Crystal; Space group; System; Functional; Remark; Result; expt.
W3MoS2Se6; P3m1; I substituting for S (next to 3 Mo), 1 in 6; LDA; doubtful: it includes the strain energy of another functional's geometry; substitution energy 1.69 eV; -
ordered Mg0.5Zn0.5SiO3; C2/c; -; mBJ; -; electron effective mass 0.50 electron masses; -
Zr2CSi; Pmc21; neutral silicon self-interstitial (Si_i), 32-atom host supercell, chemical potentials taken from the elemental phases; PBEsol; -; formation energy 1.99 eV; -
Sb2Se2Te; -; silicon on the antimony site (Si_Sb) (next to 6 Se) in a sheet, 12.5% Si-doped, at an in-plane biaxial strain of -1.6%; PW91; doubtful; work function 4.79 eV; -
ordered Bi2S1.5Te1.5; Cm; (010) surface plane, 4.2 Å thick film; LDA; -; ionization energy 4.75 eV; -
rutile SnO2; -; (110) surface plane, 13.5 Å thick film; RPBE; -; electron affinity 6.42 eV; SnO2 (P42/mnm): electron affinity = 5 eV
ordered Sn0.5Ge1.5SiN4; Pm; neutral missing nitrogen atom (v_N) (site 4 of 8), 28-atom host supercell, chemical potentials taken from the elemental phases; PBEsol; -; formation energy 3.86 eV; -
YPb2TaO6; Amm2; neutral missing lead atom (v_Pb), 30-atom host supercell; r2SCAN+rVV10; -; "computed widest gap near the Fermi level 2.605 eV; computed gap between filled and empty levels 0.928 eV"; -
Cd6SSe3Te2; P3m1; neutral Se-on-Cd antisite (site 1 of 6), 36-atom cell; SCAN; -; "computed widest gap near the Fermi level 0.396 eV; computed gap between filled and empty levels 0.396 eV"; -
wurtzite AlP; P63mc; (11-20) surface plane, 15.5 Å thick film; HSE06; -; computed band gap 2.64 eV; bulk AlP (zincblende, F-43m): band gap = 2.52 eV (300 K, indirect)
ordered Hf0.5Zr0.5N; P4/nmm; chlorine on the nitrogen site (Cl_N) (next to 5 Hf and 1 Zr), 1-in-16 replacement; SevenNet-l3i5 (machine-learned potential); -; substitution energy 3.24 eV; -
ordered Si0.5Ge0.5O2; Cmmm; -; LDA; -; "computed widest gap near the Fermi level 2.563 eV; computed gap between filled and empty levels 2.563 eV"; -
rhombohedral BiI3; R-3; sheet, 2-layer slab; HSE06@PBE; -; ionization energy 6.85 eV; BiI3 (R-3): ionisation energy = 6.3 eV (film, ultraviolet photoelectron spectroscopy)
ordered Sn0.5Si0.25Ge0.25O2; Pm; -; PBEsol+D3(BJ); -; electron effective mass 0.21 electron masses; -
TiZrCN; P4/mmm; (110) surface, 9.0 Å film; r2SCAN+rVV10; -; work function 3.13 eV; -
HfSTe; P3m1; sheet, 1 ML; SevenNet-0 (machine-learned potential); doubtful: it includes the strain energy of another functional's geometry; formation energy -1.20 eV per atom; -